{"formula": "CoMnN2Sr", "sg": "C2/m, No. 12", "xc": "r2SCAN", "volume [A^3/atom]": 15.7}
{"formula": "SiO2", "sg": "C2", "xc": "HSE06", "calculated smallest valence-to-conduction band separation at the same k-point [eV]": 7.71, "expt.": "SiO2 (P42/mnm): optical gap 8.75 eV (single crystal, 290 K, optical absorption threshold)"}